Computed values

Task: estimate the SevenNet-l3i5 (machine-learned potential) result for hafnium zirconium carbide (HfZrC2) in R-3m.
Answer: V/N 12.9 Å³/atom

Task: estimate the TPSS result for Mo2Ti2CN3 in R3m (using the Zr2Ti2CN3 cell parameters).
Answer: N(E) within ~0.2 eV of EF 0.506 states/eV per atom

Task: estimate the GGA-PBE result for tin germanide (SnGe) in Fmmm.
Answer: maximum distance from Ge to its first-shell neighbors 2.860 Å

Task: estimate the LDA result for Mo2SeTe3 in P-6m2.
Answer: calculated smallest valence-to-conduction band gap at the same k-point 0.599 eV

Task: estimate the r2SCAN0 result for lead tin titanium oxide (Pb2SnTiO6) in Fm-3m ((001) biaxial strain, ε = -2.25%).
Answer: calculated Eg 5.17 eV

Q: What does PET-OMAD-S (machine-learned potential) give for ScInN2 in C2/m?
A: The formation energy per atom is -0.91 eV/atom.

Task: estimate the PBE+D3(BJ) result for In2Ga2SSe3 in P3m1 (-1.5% biaxial strain in the (0001) plane, other dimensions held).
Answer: calculated smallest valence-to-conduction band gap at the same k-point 0.658 eV

Task: estimate the r²SCAN result for gallium aluminum phosphide (GaAlP2) in Cm.
Answer: hole effective mass mh* harmonically averaged over directions 0.353 m₀

Task: estimate the r²SCAN result for SnSiO4 in Pmma (at a pressure of 6 GPa).
Answer: calculated Eg 3.34 eV

Task: estimate the PET-OMAD-S (machine-learned potential) result for TiVMoC2 in R3m.
Answer: Hill shear modulus 102.6 GPa, Young's modulus (Voigt–Reuss–Hill average) 267.8 GPa, elastic constant C11 424.6 GPa, elastic constant C12 113.8 GPa, elastic constant C13 147.2 GPa and elastic constant C33 392.3 GPa

Task: estimate the GGA-PBE result for V4AlC3 MAX phase in P63/mmc ((0001) biaxial strain, ε = +3%).
Answer: strain perpendicular to the (0001) plane -1.804 %

Task: estimate the RPBE+D3 result for OICl in R-3.
Answer: electron effective mass 0.68 m₀

Task: estimate the revTPSS result for magnesium zinc oxide (Mg2ZnO3) in P-3m1 ((0001) biaxial strain, ε = +3%).
Answer: energy difference ΔE with respect to the unstrained lattice 16.22 meV atom⁻¹ and mean in-plane stress σ∥ (positive = tensile) 9.820 GPa

Task: estimate the MACE-MPA-0 (machine-learned potential) result for LaBiAl2O6 in P4/mmm.
Answer: V/N 11.1 Å³/atom

Task: estimate the PW91 result for tetragonal ZrO2.
Answer: V/N 11.4 Å³/atom
Measurements on it find a volume of 11.16 Å³/atom (diffraction).

Task: estimate the HSE06@PBE result for Rb2N2O3S3 in Pm.
Answer: calculated smallest valence-to-conduction band gap at the same k-point 2.303 eV